Simulation summary

| crystal | space group | case | functional | remark | result | measured |
|---|---|---|---|---|---|---|
| CaIr<sub>2</sub>SiGe | I4mm | - | LAK | - | enthalpy of formation -0.86 eV atom⁻¹ | - |
| LaAgMg5 | P4/mmm | - | PET-OMAD-S (machine-learned potential) | - | second-order elastic constant C<sub>44</sub> 23.18 GPa; max. Γ phonon freq. (computed cell) 226.0 1/cm; Poisson's ratio (Voigt–Reuss–Hill average) 0.278; speed of sound (longitudinal, polycrystalline) 4.322 km s⁻¹; polycrystalline transverse sound velocity 2.397 km s⁻¹; Debye temperature derived from elastic moduli 272.2 K | - |
| TlSbTeO<sub>6</sub> | P312 | - | r2SCAN | - | lowest optical-branch frequency at the BZ center (negative for an imaginary mode) 46.27 1/cm; direction-averaged optical dielectric constant 3.508; n<sub>∞</sub> (orientational average) 1.873 | - |
| BiCuSeO | P4/nmm | +1.5% biaxial strain in the (001) plane | r2SCAN0 | doubtful | theoretical minimum direct energy gap 2.083 eV | - |
| tetragonal barium peroxide | I4/mmm | -0.75% uniaxial strain along [110] | PBEsol | - | E<sub>strained</sub> − E<sub>unstrained</sub> 0.482 meV/atom; uniaxial tensile stress (negative in compression) -1.071 GPa | - |
| ordered InSn<sub>0.5</sub>Ge<sub>0.5</sub>Se<sub>2</sub> | P2/m | - | WC | - | density of states within about 0.2 eV of the Fermi energy 0.436 states/eV per atom | - |
| Bi12SnO20 | I23 | - | HISS | - | second-order elastic constant C<sub>44</sub> 24.86 GPa; Poisson's ratio (Voigt–Reuss–Hill average) 0.272; speed of sound (longitudinal, polycrystalline) 3.438 km s⁻¹; polycrystalline transverse sound velocity 1.923 km s⁻¹; Debye temperature derived from elastic moduli 252.0 K | - |
| Pd<sub>5</sub>In intermetallic | P4/mmm | on the lattice of Au5In | OFR2 | - | density of states within about 0.2 eV of the Fermi energy 1.159 states/eV per atom | - |
| YNiCuZn intermetallic | R3m | - | r2SCAN+rVV10 | - | resistivity–mean free path product in the basal plane 8.170 10⁻¹⁶ Ω m²; ρλ product along [001] 17.20 10⁻¹⁶ Ω m² | - |
| ordered Sr<sub>2.5</sub>Ca<sub>0.5</sub>Ag<sub>2</sub>Zn | C2/m | - | r2SCAN | - | a-axis length 10.88 angstrom; b 7.683 angstrom; c lattice constant 8.695 angstrom; volumetric mass density 5.011 g/cm³; mean nearest-neighbour distance 3.276 angstrom; conventional unit cell angle β 108.4 deg | - |
| MoWV4 | F-43m | - | r2SCAN | - | lowest optical-branch frequency at the BZ center (negative for an imaginary mode) 164.4 1/cm | - |
| LaAgNiZn intermetallic | R3m | on the lattice of LaRhNiZn | PBEsol+DMFT | - | maximum long-time d-shell magnetic moment in the paramagnetic phase 0.056 μB; max. d-shell μ<sub>inst</sub> 0.954 μB; quasiparticle mass enhancement factor m*/m<sub>b</sub> 1.121 | - |
| Ba<sub>3</sub>CoO<sub>6</sub> (barium cobalt oxide) | C2/m | - | optB86b-vdW | doubtful: it includes the strain energy of another functional's geometry | enthalpy of formation -2.10 eV atom⁻¹ | - |
| skippenite (Bi<sub>2</sub>Se<sub>2</sub>Te) | - | +1.5% biaxial strain in the (0001) plane | GFN1-xTB (tight binding) | without LO-TO splitting | highest-frequency Γ mode without LO–TO splitting 202 1/cm | unstrained Bi2Se2Te (rhombohedral tetradymite-type, R-3m): highest zone-centre phonon = 159 cm⁻¹ (300 K, polarised micro-Raman) |
| silver astatide (AgAt) | F-43m | - | LDA+SOC | - | volume 35.3 A^3/atom | - |
| NbVS<sub>5</sub> (niobium vanadium sulfide) | Pnma | - | PBEsol | - | lowest optical-branch frequency at the BZ center (negative for an imaginary mode) -147.3 1/cm | - |